Computed values

Crystal	Symmetry	System	measured	Functional	Remark	Result
B3Al5As3P5	R3m, #160	-	-	PET-MAD-S 1.6 (machine-learned potential)	-	arithmetic mean of the Voigt and Reuss shear moduli 59.45 GPa; polycrystalline Young's modulus (Hill) 146.9 GPa; elastic stiffness coefficient c11 167.8 GPa; elastic stiffness coefficient c12 47.70 GPa; elastic stiffness coefficient c13 45.55 GPa; elastic stiffness coefficient c33 226.9 GPa
AuAgSn4	Fd-3m	-	-	PET-OMat-S (machine-learned potential)	-	bulk modulus B 54 GPa
RbKCdO2	I4mm, #107	-3% (001) biaxial strain	-	mBEEF	-	electron effective mass 0.76 mₑ
alpha-carbon tetrafluoride	-	at a pressure of 0.5 GPa	CF4 (C2/c) at ambient pressure: volume = 13.32 Å³/atom (diffraction)	rev-vdW-DF2	-	atomic volume 11.9 Å^3/atom
Fe4CoPd2Ni	I4/mmm	-1.2% biaxial strain in the (001) plane	-	PBEsol	-	E_strained − E_unstrained 3.061 meV per atom; mean in-plane stress σ_∥ (positive = tensile) -3.180 GPa
AgZnIn2	R-3m, #166	-1.2% (0001) biaxial strain	-	PET-OMAD-S (machine-learned potential)	-	E_strained − E_unstrained 1.369 meV per atom; mean in-plane stress σ_∥ (positive = tensile) -0.938 GPa
Au9CuAg2	Cmmm	-	-	PBEsol	-	mean density of states in a window of roughly ±0.4 eV centred on E_F 0.274 states/eV per atom
MnPt3Ni4	P4/mmm	+1% biaxial strain in the (001) plane	-	r²SCAN	not the ground state; doubtful	atomic orbital magnetic moment (most magnetic element) 0.011 μ_B; E_strained − E_unstrained 1.420 meV per atom; mean in-plane stress σ_∥ (positive = tensile) 1.730 GPa
Ti4Ru5Al	P4/mmm, #123	-1.2% axial strain in the [100] direction	-	r²SCAN	-	c-axis length 15.25 Å; calculated density 8.501 g/cc; mean NN distance 2.617 Å; shortest bond length from Ru to its first coordination sphere 2.594 Å; longest Ru–X distance (X = first-shell neighbor) 2.688 Å; average transverse strain 0.255 %
antimony oxybromide	P4/nmm, #129	+3% (001) biaxial strain	-	OFR2	-	calculated band gap E_g 1.34 eV
Ba2InTe4	P2_1/m, #11	+3% (001) biaxial strain	-	optPBE-vdW	-	mean density of states in a window of roughly ±0.4 eV centred on E_F 0.132 states/eV per atom
Ni8Zn	I4/mmm, #139	-	-	SOGGA	-	calculated band gap E_g 0.00 eV
Ni9AlSn2	I4/mmm, #139	I4/mmm ordering, 56% unlike pairs	-	r²SCAN	-	formation energy -0.23 eV per atom
FeCoNi4Zn2C2	I4/mmm	-	-	PET-OMat-S (machine-learned potential)	-	bulk modulus B 205 GPa
ordered AgBr0.5I0.5	P4/mmm, #123	constrained to the Na2BrI lattice	-	LDA	-	arithmetic mean of the Voigt and Reuss shear moduli 5.00 GPa; polycrystalline Young's modulus (Hill) 14.01 GPa; elastic stiffness coefficient c11 36.29 GPa; elastic stiffness coefficient c12 12.74 GPa; elastic stiffness coefficient c13 21.83 GPa
ZrMn2Zn3	P4/mmm	-	-	r²SCAN	not the ground state	magnetic moment 1.21 μ_B/atom
In3AlP2Sb2	P-4m2	-	-	LDA	-	calculated lowest direct bandgap 0.170 eV
In3Al2NSb4	C2, #5	-	-	HSE06	-	calculated lowest direct bandgap 0.250 eV; median photon energy hν for optical transitions 3.350 eV
Ni2Ag2Cu3Al3	Cm, #8	at a pressure of 12 GPa	-	MS0	-	calculated band gap E_g 0.00 eV
C34H20F4O2	P-1	at 3 GPa	-	HSE06+D3(BJ)	-	calculated lowest direct bandgap 1.568 eV
BeMg7S6Se2	P3m1, #156	-	-	PBEsol	-	electron effective mass 0.25 mₑ
Rb2TeSeS4	P1, #1	+1.2% axial strain in the [001] direction	-	PET-OMat-S (machine-learned potential)	-	atomic volume 33.2 Å^3/atom
InCu3Se2	C2/m, #12	-	-	r²SCAN	-	calculated density 6.559 g/cc; mean NN distance 2.526 Å; lattice parameter along the a axis 14.73 Å; b-axis length 3.861 Å; c-axis length 8.727 Å; angle between the a and c axes of the conventional cell 109.1 °
YScO4	Cm, #8	-0.5% (001) biaxial strain	-	PBEsol	-	atomic volume 11.5 Å^3/atom